Calculated properties

GGA-PBEsol gives TaZrN$_{3}$ (space group Cmcm) a density of 9.50 g/cm³, an energy above competing phases of -34 meV/atom and a states at Fermi level of 0.06 per eV per atom.

the study of adsorption in HSE06+D4 (starting from r²SCAN's structures) predicts that a (0001)-oriented surface of HfMgO$_{3}$ (space group R$\bar{3}$) has an adsorption energy of F by HSE06+D4 of 2.06 eV.

the study of doping limits (r²SCAN+rVV10, against HSE06's band edges) gives Ga$_{5}$AgSe$_{8}$ (space group P$\bar{4}$) a p-type doping limit above the valence-band top of 0.53 eV, a n-type doping limit below the conduction-band bottom of 0.42 eV and a lower doping limit of 0.42 eV.

r²SCAN gives Au$_{2}$Ti$_{3}$C$_{2}$ (space group R$\bar{3}$m) a formation energy of -0.74 eV/atom.

r²SCAN gives Ni$_{4}$La$_{3}$Br (space group R$\bar{3}$m) (remark: the magnetic order is undecided) a largest atomic moment of 0.35 μB, a magnetisation of 0.00 T, a size of the spin polarisation at Fermi level of 0.00 % and a lead of parallel spins over the best other order of -2 meV per magnetic atom.

r²SCAN+rVV10 predicts that GeSi$_{4}$H$_{2}$Br (space group C2/m) has a volume of 20.7 Å³/atom.

HSE predicts that Lu2O3 (space group R-3c) has a calculated band gap of 5.86 eV. In the lab, Lu2O3 (Ia-3) shows a band gap of 5.5 eV (optical edge).

r²SCAN predicts that V$_{O}$[0] in Nb$_{15}$MnLaBa$_{7}$O$_{48}$ (space group P1) (O-rich growth conditions) has a formation energy of 2.87 eV.

r²SCAN gives V$_{2}$O$_{7}$Se (space group P2$_{1}$2$_{1}$2$_{1}$) a formation energy of -1.90 eV/atom.

r²SCAN+rVV10 gives RbYTi2O6 (space group P4/mmm) a mean surface energy of the equilibrium shape of 0.71 J/m², a share of the equilibrium shape on its main form of face of 50 %, a flatness of the equilibrium shape of 2.11, an elongation of the equilibrium shape of 1, a sphericity of the equilibrium shape of 0.84 and a formation energy of a 5 nm particle of -3.261 eV per atom.

r²SCAN gives Fe2AlB2 (space group P2/m) a net magnetic moment of 0.60 μB/atom. In experiments on Fe2AlB2 (orthorhombic Fe2AlB2 type, Cmmm), the saturation moment per atom is 0.5 μB (powder, SQUID magnetometry).

r²SCAN gives VBa$_{2}$As$_{3}$ (space group Pnma) a bulk modulus of 38 GPa.

the study of a defect (r²SCAN, against HSE06's band edges) predicts that Si$_{P}$ in Al$_{2}$GaP$_{3}$ (space group Cmc2$_{1}$) has a defect's formation energy in mid-gap, under the growth that favours it of 0.97 eV.

r²SCANh gives NiK$_{3}$S$_{2}$ (space group R$\bar{3}$c) a volume of 30.5 Å³/atom.

r²SCAN gives BiPb$_{2}$TlTe$_{4}$ (space group P4/mmm) a formation energy of -0.35 eV/atom.

HSE gives Hf2ZrTa2Fe2Os5Ir3Al5 (space group C2) a calculated least direct gap of 1.38 eV and a calculated band gap with spin-orbit coupling of 1.20 eV.

r²SCAN predicts that a (0 1 3)-oriented surface of MnTaSi (space group Pnma) has a work function of 4.38 eV.

r²SCAN+rVV10 predicts that Ca$_{3}$Te$_{2}$Se (space group P6$_{3}$/mmc) has a shear modulus of 28 GPa and a Young's modulus of 69 GPa.

r²SCAN predicts that the (010) surface of Hf3O3N2 (space group Cmc21) has a surface energy of 1.45 J/m2.

G0W0 with the Wannier-Mott model (from r²SCAN) predicts that Sn$_{12}$Ge$_{11}$TeO$_{48}$ (space group P2/m) (remark: with the binding by the Wannier-Mott model) has a calculated optical gap by G0W0 and the Bethe-Salpeter equation of 1.23 eV.

r²SCAN gives a (1 1 3)-oriented surface of Al$_{2}$TiGe (space group P4$_{2}$/mmc) a surface energy of 1.23 J/m2.

HSE gives AcWN3 (space group R3c) a calculated least direct gap of 1.96 eV, a calculated band gap with spin-orbit coupling of 1.72 eV, a density of 11.21 g/cm³ and an energy above competing phases of -53 meV/atom.

r²SCAN predicts that a (1 2 0)-oriented surface of GaFe$_{9}$ (space group P4/m) has a surface energy of 2.35 J/m2.

r²SCAN predicts that RhCoGeO$_{5}$ (space group P2$_{1}$/c) (spin-restricted) has a calculated band gap of 0.78 eV.

a hydrogen-like model (on r²SCAN's band mass) predicts that V$_{K}$ in ZnKP (space group P6$_{3}$/mmc) (remark: a hydrogen-like estimate) has a defect's acceptor level, above the valence-band top of 0.06 eV and a defect's deepest level, from the nearer band edge of 0.06 eV.

r²SCAN+rVV10 predicts that W$_{2}$TaRbSe$_{6}$ (space group P6$_{3}$/mcm) has a net magnetic moment of 0.00 μB/atom.

r²SCAN+rVV10 gives Sc$_{24}$K$_{13}$S$_{40}$ (space group Cm) a volume of 21.7 Å³/atom.

r²SCAN+rVV10 gives the (110) surface of MgIn2SiP4 (space group Pc) a surface energy of 0.81 J/m2.

r²SCAN+rVV10 gives ordered Hg$_{0.75}$Cd$_{0.25}$SnB$_{2}$O$_{6}$ (space group R$\bar{3}$) a mean electron effective mass of 0.46 m_e.

r²SCAN+rVV10 (on a learned potential's structures, which DFT didn't relax again where its forces were small, with any size correction from that potential's own relaxations) gives AgNdCl$_{4}$ (space group P3) a migration barrier for Cl by vacancies along the easiest path of 0.43 eV.

r²SCAN predicts that a (01$\bar{1}$5)-oriented surface of Sn$_{3}$MgAg$_{2}$Se$_{2}$S$_{6}$ (space group R$\bar{3}$m) (remark: may be polar) has a surface energy of 0.49 J/m2.

r²SCAN gives TlSi$_{18}$As$_{6}$ (space group P$\bar{3}$1m) a calculated band gap of 0.00 eV.